Computed values

Formula & Space group & System & Functional & Remark & Result & measured \\
\hline
rock-salt LaTe & Fm-3m & - & r²SCAN & - & density of states N(E) averaged over approximately E$_F$ ± 0.2 eV 0.675 states/eV per atom; mean carrier speed at the Fermi energy 6.702 10⁵ m/s; shear modulus (VRH average) 23.40 GPa; E$_{Hill}$ 61.89 GPa; C$_{11}$ 145.7 GPa; C$_{12}$ 14.35 GPa & - \\
TeO3 & R-3c & - & GW (G₀W₀@PBE) & - & calculated energy gap 2.77 eV & band gap 3.1 eV (reanalysis of a published diffuse reflectance spectrum) \\
Zn8S5Se3 & P3m1 & -1% biaxial strain in the (0001) plane & r²SCAN & - & calculated energy gap 2.02 eV & - \\
B4 Cr1 Ir3 & P6$_3$/m & - & GGA-PBE & - & largest single-site spin moment (m$_{max}$) 2.860 μB & - \\
VReS4 & - & sheet & PBEsol+SOC & - & EA 4.62 eV & - \\
Co1 Fe1 Mg8 O10 & Cm & - & PBE+U & - & formation energy from the elements -2.67 eV/atom & - \\
Li1 Pd1 & P-6m2 & - & GGA-PBEsol & - & density of states N(E) averaged over approximately E$_F$ ± 0.2 eV 0.324 states/eV per atom; mean carrier speed at the Fermi energy 7.491 10⁵ m/s; orientationally averaged unscreened plasma frequency 6.332 eV; basal-plane Drude plasma energy ħω_p 7.354 eV; intraband plasma frequency ω$_p$ (E ∥ c) 3.481 eV; ⟨ρλ⟩ (orientational average) 10.22 10⁻¹⁶ Ω m² & - \\
Cl6 Sn1 Zn1 & - & atomically thin sheet & r²SCAN & doubtful & electron effective mass 1.86 m_e & - \\
BiTaSe4 & Cmmm & - & GGA-PBEsol & - & mean atomic volume 27.5 Å³/atom & - \\
ZrOSe & P-4m2 & - & GGA-PBEsol & - & electron effective mass 0.47 m_e & - \\
WP2 & C2/m & - & rev-vdW-DF2 & - & mean atomic volume 14.8 Å³/atom & volume 14.60 Å³/atom (diffraction) \\
TaNb2N3 & Amm2 & - & GGA-PBEsol & - & lattice parameter a 2.862 Å; cell parameter along the b axis 2.931 Å; c-axis lattice parameter 15.23 Å; ρ 10.62 g cm⁻³; mean nearest-neighbor separation 2.210 Å & - \\
S5 Sc2 Zn2 & P-3m1 & - & PET-OMat-S+D3(BJ) (machine-learned potential) & - & C$_{44}$ 20.06 GPa; Poisson's ratio from the Hill-averaged bulk and shear moduli 0.264 & - \\
α-Ge$_3$N$_4$ & - & (10-10) in-plane biaxial strain of -2% & PET-OMAD-S (machine-learned potential) & - & strain energy 10.26 meV atom⁻¹; mean in-plane stress σ$_∥$ (positive = tensile) -6.705 GPa & - \\
Al1 Nb1 O6 Sr2 & P4/mmm & -0.75% uniaxial strain parallel to [100] & GGA-PBE & - & mean atomic volume 12.3 Å³/atom & - \\
Ba2 Bi1 O6 Ta1 & P4/mmm & - & GGA-PBE & - & ρ 7.765 g cm⁻³; mean nearest-neighbor separation 2.269 Å; lattice parameter a 4.323 Å; c-axis lattice parameter 8.705 Å; average of the 12 shortest interatomic distances from the Ba site 3.068 Å & - \\